At the r²SCAN level, CsLi4Cl5 (Cmmm) shows a computed direct band gap of 6.17 eV. At the HSE level, Cl3 Nb1 S1 (Cm, #8) shows a computed direct band gap of 2.29 eV. At the r²SCAN level, K1 Nb1 O6 W1 (P2, #3) shows a computed direct band gap of 2.72 eV. At the HSE level, Cl5 Mo1 O1 Rb1 (Imm2, #44) shows a computed direct band gap of 1.40 eV. According to r²SCAN, magnesium boron nitride (Mg3BN3) (P63/mmc, #194) has a computed direct band gap of 1.83 eV. At the HSE level, B1 Ir1 O3 Sn3 (R3, #146) shows a computed direct band gap of 2.08 eV. At the HSE level, BiHgO2Br (P21/m) shows a computed direct band gap of 3.15 eV. At the HSE level, Ac2 Cu1 Rb1 Se3 Te1 (Cmcm, #63) shows a computed direct band gap of 2.25 eV. According to HSE, F1 O3 Sb1 Se1 (P21/m, #11) has a computed direct band gap of 4.97 eV. At the HSE level, diindium triselenide (In2Se3) (R3m, #160) shows a computed direct band gap of 1.48 eV. Experiment gives In2Se3 (R3m) a band gap of 1.42 eV (alpha, 3R rhombohedral, single crystal, UV-vis absorption). At the r²SCAN level, La2 O4 Zn1 (P-3m1, #164) shows a computed direct band gap of 3.10 eV. According to r²SCAN, Cs1 H2 O4 Ta1 (Ama2, #40) has a computed direct band gap of 3.67 eV. At the HSE level, LiTlO (R-3m) shows a computed direct band gap of 2.04 eV. At the HSE level, smithsonite (zinc carbonate) shows a computed direct band gap of 6.82 eV. According to r2SCAN+rVV10, Be2Os(CN)6 (Immm) has a computed direct band gap of 3.81 eV. According to HSE, Ge1 Na1 O4 Y1 (Pnma, #62) has a computed direct band gap of 5.70 eV.